* Hf<sub>3</sub>Ir<sub>2</sub>PdZnIn<sub>2</sub> [Amm2, orthorhombic]: WC theoretical band gap 0.0 eV
* LaPd4Sn2 [P42/mnm]: MACE-MPA-0 (machine-learned potential) volume 20 Å³/atom
* KCrS<sub>2</sub> [P-3m1, trigonal]: DFT-r2SCAN largest spin moment on one atom 3.091 μB; vs expt.: KCrS2 (R-3m): ordered moment 3.04 μB (powder, for Cr, neutron diffraction)
* Ir<sub>2</sub>ZnAl [Fm-3m, cubic], (110) surface, 10.6 Å thick layer: r2SCAN-L theoretical band gap 0.0 eV
* Ga<sub>4</sub>Al<sub>3</sub>Sb<sub>7</sub> [R3, rhombohedral], neutral Sb vacancy (V<sub>Sb</sub>) (next to 3 Al and 1 Ga), vs. pure elements, 28 atoms/cell: PET-MAD-S 1.6 (machine-learned potential) defect formation energy 3.6 eV
* LaPd<sub>2</sub>GaGe [P4/nmm, tetragonal]: optB88-vdW density of states within about 0.4 eV of the Fermi level 0.663 states/eV per atom
* ZrBi [P4/nmm, tetragonal], (001) surface, 12.6 Å thick layer: DFT-PBEsol surface energy 0.3 J/m2
* Cs<sub>2</sub>TaF<sub>2</sub>Br<sub>4</sub> [C2/m, monoclinic], neutral Ta self-interstitial (Ta<sub>i</sub>), vs. pure elements, 36 atoms/cell: PET-MAD-S 1.6 (machine-learned potential) defect formation energy 3.3 eV
* MoNiSi [Pnma, orthorhombic], (100) surface, 6.0 Å thick layer: DFT-r2SCAN theoretical band gap 0.0 eV
* Zn<sub>2</sub>SSe [Cm, monoclinic], S-site Cl (Cl<sub>S</sub>) (site 1 of 3), site fraction 1/9: DFT-r2SCAN (remark: doubtful) substitution energy 1.8 eV
* GaAlAsSb [Pmc2<sub>1</sub>, orthorhombic], (010) surface, 21.6 Å thick layer: DFT-HSE06 ionization energy 5.0 eV
* Ba<sub>3</sub>Cu<sub>2</sub>O<sub>5</sub> [Immm, orthorhombic], (010) surface, 8.1 Å thick layer: BEEF-vdW density of states within about 0.2 eV of the Fermi level 0.702 states/eV per atom
* Y<sub>2</sub>ZnMnO<sub>6</sub> [C2/m, monoclinic], neutral Zn vacancy (V<sub>Zn</sub>), 40-atom simulation cell: PBEsol+DMFT largest lasting moment of a d shell in the paramagnet 2.853 μB, largest instantaneous moment of a d shell 3.099 μB
* AuGaTe2 [P1], Si substituting for Ga (next to 1 Au and 4 Te), 1 in 8: HSE06+D3(BJ) substitution energy 1.2 eV
* Ac2Cu2O5 [C2/m], (001) surface, 9.8 Å film: HISS (remark: doubtful: it includes the strain energy of another functional's geometry) surface energy 1.5 J/m2
* Al6P2As3Sb [P3m1], Se substituting for As (site 3 of 3), 1 in 12: DFT-PBEsol substitution energy 0.3 eV